DFT results

| Formula | Symmetry | Case | experimental value | Method | Remark | Result |
|---|---|---|---|---|---|---|
| orthorhombic Si₃CSn₂ | Imm2, No. 44 | - | - | DFT-r2SCAN | - | density of states within about 0.4 eV of the Fermi level 0.149 states/eV per atom |
| MnP-type NiSi | Pnma | (100) surface, 10.2 Å film | - | DFT-PBEsol | - | mean distance to the nearest neighbour 2.263 Å; distance between the film's outermost nuclei 9.266 Å; shortest distance between two atoms 2.224 Å |
| rhombohedral YSc₂InN₄ (yttrium scandium indium nitride) | R3m, No. 160 | V_{Sc}⁰ (site 1 of 2), cell size N_atoms = 32 | - | DFT-PBEsol | - | mean outward shift of the defect site's first shell of neighbours 0.150 Å; largest shift of a host atom 0.152 Å |
| monoclinic NbW₃S₈ (niobium tungsten sulfide) | Cm, No. 8 | - | - | DFT (LDA) | doubtful | density of states within about 0.4 eV of the Fermi level 0.234 states/eV per atom |
| orthorhombic TiTaAl₆ intermetallic | Cmmm, No. 65 | Nᵢ⁰, cell size N_atoms = 32 | - | rSCAN | - | density of states within about 0.4 eV of the Fermi level 0.285 states/eV per atom |
| monoclinic HfVS₄ (hafnium vanadium sulfide) | P2/c, No. 13 | - | - | PBE+D3(BJ) | - | net moment 0.17 μB/atom |
| orthorhombic Cu₂SeTe | Pmm2, No. 25 | - | - | DFT (LDA) | - | density of states within about 0.4 eV of the Fermi level 0.484 states/eV per atom |
| GaAl2N3 | P-3m1 | neutral Al-on-N antisite (next to 6 Al), 24-atom cell, from the pure elements | - | DFT (LDA) | - | defect formation energy 14.77 eV |
| monoclinic TaP₄ (tantalum phosphide) | C2/c, No. 15 | - | - | DFT-PBE | doubtful: it includes the strain energy of another functional's geometry | energy of formation -0.36 eV/atom |
| Zn2InAlGa2O8 | Cm | - | - | DFT-PBE | - | energy of mixing from Zn2InAl3O8 and Zn2InGa3O8 in the Cm structure -9.013 meV/atom |
| Pt₂Ni₃Cu intermetallic | - | slab cut parallel to the (001) plane, ~12 Å slab cut parallel to {101} of the tetragonal parent structure, with Pd occupying the outermost Ni sites | - | DFT (LDA) | doubtful | density of states within about 0.2 eV of the Fermi level 1.478 states/eV per atom |
| CuAl2-type Ta2Ni | I4/mcm | (101) surface, 3.8 Å film | - | DFT (LDA) | - | mean distance to the nearest neighbour 2.463 Å; distance between the film's outermost nuclei 2.192 Å; shortest distance between two atoms 2.403 Å |
| Ga₆Te₃Se₂S | - | 2D sheet | - | DFT-PBEsol | - | highest zone-centre vibration of the computed cell 305.9 cm⁻¹ |
| orthorhombic InS (010) | - | thickness t = 5.3 Å | - | DFT-PBE | doubtful: it includes the strain energy of another functional's geometry | surface energy 0.44 J/m2 |
| monoclinic YInAlN₃ (yttrium indium aluminum nitride) | Cm, No. 8 | - | - | DFT-PBE | doubtful | hole mass (harmonic mean over directions) 1.917 m_e |
| orthorhombic CdHgZnTe₃ (cadmium mercury zinc telluride) | Imm2, No. 44 | - | - | PET-MAD-S 1.6 (machine-learned potential) | - | shear modulus (Hill average) 16.24 GPa; Young's modulus (Hill average) 43.09 GPa |
| orthorhombic TiVO₄ (titanium vanadium oxide) | Cmmm, No. 65 | (100) surface, thickness t = 6.5 Å | - | DFT-PBE | - | surface energy 0.15 J/m2 |
| monoclinic As₂Te₃ | C2/m, No. 12 | 2D sheet, 2-layer slab | - | PBE+D3(BJ) | - | mean electron mass 0.07 m_e |
| hexagonal-diamond Ge | - | - | - | HSEsol | - | computed band gap 0.32 eV |
| rhombohedral GeTe | - | Ge_{Te}⁰, cell size N_atoms = 32 | undoped GeTe (distorted rock salt, R3m): band gap 0.6 eV | DFT-PBEsol | doubtful | computed widest gap near the Fermi level 0.330 eV; computed gap between filled and empty levels 0.000 eV |
| orthorhombic PbSnS₂ (lead tin sulfide) | Amm2, No. 38 | - | PbSnS2 (Pnma): optical gap 1.05 eV | DFT (LDA) | - | computed band gap 0.43 eV |
| orthorhombic ZrSnS₄ (zirconium tin sulfide) | Imma, No. 74 | (110) surface, thickness t = 10.2 Å | - | HSE06@PBE | - | computed band gap 2.04 eV |
| orthorhombic InI (indium iodide) | Cmcm, No. 63 | (010) surface, thickness t = 18.6 Å | - | SCAN | doubtful: it includes the strain energy of another functional's geometry | surface energy 0.10 J/m2 |
| monoclinic Ni₃Te₂ (nickel telluride) | P2₁/m, No. 11 | (001) surface, thickness t = 15.2 Å | - | DFT-PBE | - | density of states within about 0.2 eV of the Fermi level 0.841 states/eV per atom |
| cubic CdS (110) | F4̄3m, No. 216 | thickness t = 6.2 Å | bulk CdS (sphalerite, F-43m): band gap 2.42 eV (298 K) | DFT-PBEsol | - | computed band gap 1.75 eV |
| tetragonal YB₂C₂ (101) | P4/mbm, No. 127 | thickness t = 7.3 Å | - | DFT-PBE | - | work function 3.44 eV |
| rhombohedral AsSbSTe₂ | R3m, No. 160 | 2D sheet, 1L nanosheet | - | PBE+D3(BJ) | - | electron affinity 4.01 eV |
| ZnSe | P6422 | neutral Se interstitial, 24-atom cell | - | DFT-PBE | - | computed gap between filled and empty levels 0.000 eV |
| monoclinic NiPtTe₄ (nickel platinum telluride) | C2/m, No. 12 | - | - | PBE+D3(BJ) | - | density of states within about 0.4 eV of the Fermi level 0.475 states/eV per atom; Drude plasma energy (mean over directions) 4.752 eV; resistivity times mean free path, ρλ (mean over directions) 14.97 10⁻¹⁶ Ω m²; energy of mixing from NiTe2 and PtTe2 in the P-3m1 structure 10.92 meV/atom |
| NaI (sodium iodide) | - | slab cut parallel to the (110) plane, thickness ≈ 11 Å, Ag substituted for the outermost Na | - | HSE06@PBE | - | electron affinity 4.10 eV |
| tetragonal SnZrHf₂Si₄O₁₆ | P4̄m2, No. 115 | - | - | SevenNet-0 (machine-learned potential) | - | energy of formation -2.92 eV/atom |
| monoclinic AlBNP | Cm, No. 8 | - | - | DFT-PBEsol | - | lattice constant a 12.34 Å; lattice constant b 3.070 Å; lattice constant c 5.070 Å; density 2.907 g/cm³; mean distance to the nearest neighbour 1.788 Å; β of the conventional cell 100.2 ° |